DFT results

Compound, Symmetry, System, Theory, Remark, Result, lab value
CdBe4Te5, P21, -, r2SCAN+rVV10, -, bulk elastic modulus 56 GPa, -
norbergite-type Al3BO6, -, -, HSE06 hybrid DFT, -, calculated smallest direct gap 7.75 eV, -
Be3B7N7Te3, P1, interstitial H, "r2SCAN+rVV10, against HSE06's band edges", -, "E_f(H_i⁺, EF = E_VBM) 1.03 eV", -
monoclinic ZnWO4, -, -, r2SCAN+rVV10, -, cell volume per atom 11 A^3/atom, volume 11.03 Å³/atom (diffraction)
Mg4Zn3O7 (magnesium zinc oxide), I4/mmm, (110) facet, r2SCAN meta-GGA, -, valence band maximum below the vacuum level 4.8 eV, -
Sc3TeS(001) surface, P2_1/m, -, r2SCAN meta-GGA, -, workfunction 2.7 eV, -
Se8S, C2, -, r2SCAN+rVV10, -, volumetric mass density 4.60 g/cc; decomposition energy ΔEd (compound minus competing phases) 7 meV atom⁻¹; cohesion energy 2.74 eV atom⁻¹, -
Zr4Ge3Si5, Amm2, -, r2SCAN meta-GGA, -, shear modulus G 92 GPa; Young's modulus E 222 GPa, -
La5W2O12, C2/m, -, r2SCAN+U+rVV10, -, enthalpy of formation -3.3 eV atom⁻¹, -
SmAl4C3N, Cm, -, r2SCAN meta-GGA, 4f moments left out, magnetic moment per atom 0.0 μB per atom, -
V4C3 (vanadium carbide), Cmmm, -, r2SCAN meta-GGA, -, magnetic moment per atom 0.0 μB per atom, -
La8SiTe7, Fm-3m, -, r2SCAN+rVV10, -, enthalpy of formation -1.8 eV atom⁻¹, -
Th2Ru2In, Cmmm, -, DFT (PBEsol), -, cell volume per atom 23 A^3/atom, -
Mn2ZnB2, Cmmm, -, r2SCAN meta-GGA, -, maximum atomic magnetic moment μ_max 2.86 μB; spontaneous magnetization 1.34 T; magnitude of the spin polarisation of the Fermi-level density of states 12 %; energy of the lowest non-ferromagnetic order relative to the ferromagnetic state 9 meV per magnetic atom, -
Zr3AlGe2Si3(331) surface, Cmcm, -, r2SCAN meta-GGA, -, surface formation energy 1.6 J/m², -
CoTi3TaO10 (cobalt titanium tantalum oxide), C2/m, -, r2SCAN meta-GGA, -, cell volume per atom 11 A^3/atom, -
Ag2CoO2, R-3m, -, r2SCAN+U+rVV10, -, volumetric mass density 8.88 g/cc; decomposition energy ΔEd (compound minus competing phases) 52 meV atom⁻¹; DOS at the Fermi level 0.08 per eV per atom, -
GdSb17As6TeS35, P1, -, r2SCAN+rVV10, -, enthalpy of formation -0.3 eV atom⁻¹, -
BaPbS2, Amm2, carriers: holes, "HSE06 with spin-orbit coupling where it matters, averaged at 300 K, over all directions", -, direction-averaged hole mass from HSE06 0.58 m0, -
GdBi23TeSe29S6, Cm, -, r2SCAN+rVV10, -, enthalpy of formation -0.4 eV atom⁻¹, -
Cu2CdGe3S8, P-4, "light: sun, lifetime: 1, gap: HSE06, bands: semilocal", "HSE06, with r2SCAN's spin-orbit correction", -, calculated cell absorber Eg 2.28 eV, -
SiTe2, P42/nmc, -, HSE06+D3, -, magnetic moment per atom 0.0 μB per atom, -
W4Re intermetallic, I4/m, -, r2SCAN meta-GGA, -, shear modulus G 162 GPa; Young's modulus E 419 GPa, -
Zr2WRe3, R-3m, (11-20) surface, r2SCAN meta-GGA, -, surface formation energy 3.0 J/m², -